Computed values

1. La5AgPb3 (P63/mcm), +2.4% biaxial strain in the (10-10) plane: MACE-MPA-0 (machine-learned potential) volume 34 Å³/atom
2. CSi5 (P-3m1): GFN1-xTB (tight binding) volume 18 Å³/atom
3. delta-TiH<sub>2</sub>: PET-OMat-S (machine-learned potential) volume 7 Å³/atom; vs experiment: volume 7.42 Å³/atom (diffraction)
4. rhombohedral PbZnSeTe (R3m, no. 160): r2SCAN volume 34 Å³/atom
5. tetragonal K<sub>2</sub>TaNbO<sub>6</sub> (P4mm, no. 99), biaxial ε<sub>∥</sub> = +1%, (001) plane: r2SCAN volume 13 Å³/atom
6. BaPb2Zr3O9 (Amm2), +2% uniaxial strain along [100]: PET-OMAD-S (machine-learned potential) volume 15 Å³/atom
7. trigonal WTiS<sub>2</sub>Se<sub>2</sub> (P3m1, no. 156): GFN1-xTB (tight binding) (remark: doubtful: it relaxed to a cell whose proportions differ from the given one's by over 8%) volume 18 Å³/atom
8. orthorhombic WMo<sub>3</sub>S<sub>8</sub> (Imm2, no. 44): LDA volume 17 Å³/atom
9. HfTi2W3N6 (P3m1), -1% biaxial strain in the (0001) plane: PET-OMAD-S (machine-learned potential) volume 10 Å³/atom
10. NiAs-type ZrTe: LDA volume 23 Å³/atom; vs experiment: volume 22.49 Å³/atom (diffraction)
11. orthorhombic CSi<sub>2</sub> (Imm2, no. 44): GFN1-xTB (tight binding) volume 14 Å³/atom
12. monoclinic Hf<sub>2</sub>ZrTiO<sub>8</sub> (P2, no. 3): MACE-MPA-0 (machine-learned potential) volume 14 Å³/atom
13. trigonal HfZr<sub>3</sub>Mo<sub>2</sub>N<sub>6</sub> (P-3m1, no. 164), biaxial ε<sub>∥</sub> = +1%, (11-20) plane: PBEsol volume 11 Å³/atom
14. 4H-ZnS, biaxial ε<sub>∥</sub> = +1%, (0001) plane: PET-OMat-S+D3(BJ) (machine-learned potential) volume 20 Å³/atom; vs experiment: unstrained ZnS (4-layer polytype, P63mc): volume 19.81 Å³/atom (diffraction)
15. hexagonal AlN (P6<sub>3</sub>/mmc, no. 194): LDA volume 8 Å³/atom; vs experiment: AlN (P63mc): volume 10.43 Å³/atom (diffraction)
16. orthorhombic LaHfNO<sub>2</sub> (Imma, no. 74): SevenNet-l3i5 (machine-learned potential) volume 14 Å³/atom
17. InNbO3 (R32): PBE volume 15 Å³/atom
18. alpha-quartz SiO<sub>2</sub> (P3<sub>2</sub>21, no. 154): non-SCC DFTB (tight binding) volume 12 Å³/atom; vs experiment: volume 12.58 Å³/atom (diffraction)
19. rhombohedral B<sub>3</sub>Al<sub>4</sub>NAs<sub>6</sub> (R3m, no. 160): PET-OMAD-S+D3(BJ) (machine-learned potential) volume 17 Å³/atom
20. trigonal SrGeP<sub>2</sub> (P3m1, no. 156): PBEsol volume 28 Å³/atom
21. orthorhombic Sc<sub>7</sub>AlN<sub>8</sub> (Cmmm, no. 65): PET-OMAD-S (machine-learned potential) volume 11 Å³/atom
22. HfTi3O8 (Cm): PBE volume 13 Å³/atom
23. orthorhombic HfTiGe<sub>2</sub> (Pmma, no. 51), biaxial ε<sub>∥</sub> = +3.6%, (001) plane: PBEsol volume 17 Å³/atom
24. rhombohedral GaAlO<sub>3</sub> (R3c, no. 161), biaxial ε<sub>∥</sub> = -0.8%, (0001) plane: PBE volume 9 Å³/atom